Computed values

crystal & space group & case & theory & valence band maximum below the vacuum level [eV] & experiment \\
\hline
α-tin monoselenide & #62 & 2D sheet, 3L & rev-vdW-DF2 & 4.5 & SnSe (orthorhombic (GeS-type, Pnma)): ionisation energy 4.92 eV ((100) face, XPS secondary cut-off) \\